Simulation summary

Calculations on half-Heusler HfNiSn (F-43m) with BLYP yield a Poisson's ratio (Hill average) of 0.255, a longitudinal speed of sound in a polycrystal of 4.738 km/s, a transverse speed of sound in a polycrystal of 2.716 km/s and an elastic Debye temperature of 331.8 K. In experiments on it, the Poisson's ratio is 0.223 (half-Heusler, polycrystal, hot-pressed).

With HSEsol, we obtain for Al2CuRh (P4/mmm, #123) a volume of 12.9 Å³ per atom.

Calculations on MoPt2S4Te2 (C2/m) with r²SCAN yield a formation energy of -0.36 eV per atom.

With PBEsol, we obtain for PbO2 (C2/m, #12) a volume of 14.7 Å³ per atom. As measured, PbO2 (P42/mnm) has a volume of 13.88 Å³/atom (diffraction).